Simulation summary

MnP-type WP (space group Pnma); LDA; density of states within about 0.2 eV of the Fermi energy: 0.409 states/eV per atom
CrSiTe3 (space group R-3), +1.6% uniaxial strain along [1-100]; rVV10 (remark: without LO-TO splitting); ω_max(Γ): 483 cm^-1 [measured: CrSiTe3 (R-3): highest zone-centre phonon 518 cm⁻¹ (at a low temperature, by Raman spectroscopy, on a single crystal)]
monoclinic ordered Ga0.4Al0.6As (space group Cm), -0.8% uniaxial strain along [100]; HSE06 (remark: without LO-TO splitting); ω_max(Γ): 376 cm^-1
rhombohedral PdAlO2 (space group R-3m); HSE12; atomic volume: 10.2 Å³/atom
CaPdCu (space group Imma); r2SCAN; ρ(300 K): 8.1 μΩ-cm
tetragonal Ga2BP3 (space group I-4m2); PBEsol; hole effective mass m_h* harmonically averaged over directions: 0.234 mₑ; Hill-averaged shear modulus G_H: 68.22 GPa; Hill-averaged Young's modulus: 168.2 GPa; second-order elastic constant C11: 201.6 GPa; second-order elastic constant C12: 36.73 GPa
TaWSiC3 (space group P3m1); optB88-vdW; theoretical bandgap energy: 0.00 eV
Y2RuFeZn (space group Imm2); r2SCAN+rVV10; density of states within about 0.2 eV of the Fermi energy: 0.643 states/eV per atom; near-E_F spin polarization: -7.46 %; maximum atom-resolved spin moment: 2.570 μB
Li3RhO4 (space group Cmmm), -1% biaxial strain in the (010) plane; revPBE0; magnetic moment: 0.00 Bohr magnetons per atom
orthorhombic Au2Si (space group Cmcm); r2SCAN+rVV10; density of states within about 0.2 eV of the Fermi energy: 0.197 states/eV per atom
NiCuGaAl (space group F-43m); PBEsol (remark: without LO-TO splitting); ω_max(Γ): 287 cm^-1
trigonal SnGe2STe2 (space group P3m1); r2SCAN-L; hole effective mass m_h* harmonically averaged over directions: 0.351 mₑ
orthorhombic TaNi2Cu (space group Pmmm), on the lattice of TaPt2Cu; MACE-MPA-0 (machine-learned potential) (remark: without LO-TO splitting); ω_max(Γ): 143 cm^-1
tetragonal Nb2RuZn (space group P4/mmm); HSE06; atomic volume: 15.9 Å³/atom
MoSi2-type Ti2Pd (space group I4/mmm); PBEsol+DMFT; largest screened d-shell local moment in the paramagnetic phase: 0.098 μB; largest instantaneous d-shell moment m_inst: 1.663 μB; ratio of the quasiparticle effective mass to the band mass: 1.176
rhombohedral Ga5B3Sb8 (space group R3m); r2SCAN; mass density: 5.689 g/cm^3; mean NN distance: 2.446 Å; lattice parameter a: 4.104 Å; lattice parameter c: 81.33 Å; d_avg (Sb site to first-shell neighbours): 2.508 Å
cubic MnFePtAl (space group F-43m); MACE-MPA-0 (machine-learned potential); bulk modulus B_0: 182 GPa
trigonal CsRb2I3 (space group P-3m1); r2SCAN; formation energy per atom: -1.86 eV per atom
GaAl6As5P2 (space group R3m); PBEsol; min. optical phonon freq. at Γ (imag. as negative): 38.88 cm^-1; mean clamped-ion dielectric constant: 9.591; lattice thermal conductivity (κ_xx + κ_yy + κ_zz)/3 at room temperature: 33.33 W m-1 K-1; lattice thermal conductivity perpendicular to the c axis at room temperature: 38.15 W m-1 K-1; phonon thermal conductivity along the c-axis at room temperature: 23.70 W m-1 K-1; directionally averaged lattice thermal conductivity at room temperature without isotope scattering: 33.51 W m-1 K-1
Mn2AlB2 MAB phase (space group Cmmm), +3% biaxial strain in the (001) plane, other dimensions held; r2SCAN+rVV10; magnetic moment: 0.87 Bohr magnetons per atom
monoclinic Si2GeGa (space group Cm); PBEsol; min. optical phonon freq. at Γ (imag. as negative): 77.71 cm^-1; EPC constant λ: 0.614; electron mean free path (EMFP) at room temperature: 7.126 nm
monoclinic Na2MgZrTe4 (space group P2/m); SevenNet-l3i5 (machine-learned potential); Hill-averaged shear modulus G_H: 13.84 GPa; Hill-averaged Young's modulus: 36.09 GPa; polycrystalline Poisson's ratio ν (Hill average): 0.304; polycrystalline longitudinal elastic wave velocity v_l: 3.221 km s⁻¹; polycrystalline transverse sound velocity: 1.710 km s⁻¹; Debye temperature Θ_D from the average sound velocity: 184.2 K
trigonal W2Nb4C5Si (space group P3m1); r2SCAN; density of states within about 0.4 eV of the Fermi energy: 0.513 states/eV per atom
tetragonal ordered AuMg0.5Zn0.5As (space group P-4m2); HSE06; atomic volume: 20.0 Å³/atom